DFT results

In experiments on Mo (Im-3m), the bulk modulus is 259.77 GPa (cubic, 298 K). PW91 gives Mo a bulk modulus B of 257 GPa.
PET-OMat-S+D3(BJ) (machine-learned potential) gives orthorhombic TiGeO4 in Cmmm (on the lattice of SnGeO4) a bulk modulus B of 140 GPa.
PET-OMat-S (machine-learned potential) gives monoclinic CoAu2Cu in C2/m a bulk modulus B of 138 GPa.
Experiment gives ZnSnP2 (I-42d) a bulk modulus of 69.4 GPa (chalcopyrite, 298 K). CHGNet 0.3.0 (machine-learned potential) gives chalcopyrite ZnSnP2 a bulk modulus B of 61 GPa.
MACE-MPA-0+D3(BJ) (machine-learned potential) gives monoclinic Sb4S3Te3 in C2/m a bulk modulus B of 28 GPa.
When InN (wurtzite, P63mc) is measured, the bulk modulus is 140 GPa (X-ray). GGA-PBEsol gives cubic InN in F-43m a bulk modulus B of 135 GPa.
PET-OMAD-S (machine-learned potential) predicts that orthorhombic InGaAsP in Pmm2 has a bulk modulus B of 64 GPa.
PET-OMat-S (machine-learned potential) predicts that CoPt2Si6 in Immm has a bulk modulus B of 155 GPa.
MACE-MPA-0 (machine-learned potential) predicts that trigonal TiCo6Ge3Si3 in P3m1 has a bulk modulus B of 192 GPa.
PET-OMat-S (machine-learned potential) predicts that monoclinic Ni3In3Sn2 in Pm has a bulk modulus B of 71 GPa.
EAM (force field) gives tetragonal Fe2Pt3Ni3 in P-4m2 a bulk modulus B of 195 GPa.
MACE-MPA-0 (machine-learned potential) gives cubic ZnCuIn4O8 in F-43m a bulk modulus B of 122 GPa.
In the lab, WO3 (P21/c) shows a bulk modulus of 27 GPa. GGA-PBEsol gives WO3 in Pm-3m a bulk modulus B of 247 GPa.
GGA-PBE gives PbGe3 in P-6m2 a bulk modulus B of 45 GPa.
PET-OMat-S (machine-learned potential) gives monoclinic Ga5AlAs6 in Cm a bulk modulus B of 60 GPa.
In the lab, unstrained NaBr (Fm-3m) shows a bulk modulus of 20.6 GPa. MACE-MPA-0 (machine-learned potential) predicts that cubic NaBr in Fm-3m (on the lattice of AgBr) has a bulk modulus B of 30 GPa.
MACE-MPA-0 (machine-learned potential) gives monoclinic RuCo3Ge2Si2 in Cm a bulk modulus B of 179 GPa.
MACE-MPA-0 (machine-learned potential) predicts that rhombohedral InAl4AsSb4 in R3m has a bulk modulus B of 50 GPa.
PET-MAD-S 1.6 (machine-learned potential) predicts that tetragonal NaAgClI in P4/mmm has a bulk modulus B of 30 GPa.
Stillinger-Weber (force field) predicts that trigonal Cd4Zn4S3Te5 in P3m1 has a bulk modulus B of 60 GPa.
MACE-MPA-0 (machine-learned potential) gives trigonal Hg3S2Se in P3m1 a bulk modulus B of 45 GPa.
PET-MAD-S 1.6 (machine-learned potential) predicts that trigonal Ta3WC2 in P-3m1 (P-3m1 order with 25% unlike pairs) has a bulk modulus B of 265 GPa.
DFT-LDA gives trigonal InSbNAs in P3m1 a bulk modulus B of 76 GPa.
MACE-MPA-0 (machine-learned potential) predicts that tetragonal FeIr6Co in P4/mmm (remark: not the ground state) has a bulk modulus B of 326 GPa.
Measurements on GaSe (P-6m2) find a bulk modulus of 35.5 GPa (synchrotron X-ray diffraction in a diamond anvil cell). r2SCAN+D3(BJ) predicts that gamma-GaSe in R3m has a bulk modulus B of 31 GPa.
PET-MAD-S 1.6 (machine-learned potential) gives orthorhombic CSi2 in Imma a bulk modulus B of 148 GPa.
In the lab, Pt (Fm-3m) shows a bulk modulus of 273 GPa (300 K, isothermal, fitted with high-temperature data, X-ray diffraction compression). DFT-LDA predicts that Pt in Fm-3m has a bulk modulus B of 316 GPa.
SevenNet-0 (machine-learned potential) predicts that VNiGeSi in Pm has a bulk modulus B of 160 GPa.
PBE+D3(BJ) gives 1T-HfSe2 in P-3m1 a bulk modulus B of 37 GPa.
GGA-PBEsol predicts that CsCl-type AlRh has a bulk modulus B of 213 GPa.
DFT-LDA gives Bi3SbSe6 in R3m a bulk modulus B of 47 GPa.
PET-OMAD-S (machine-learned potential) predicts that LaSc2AlN4 in P2/m has a bulk modulus B of 158 GPa.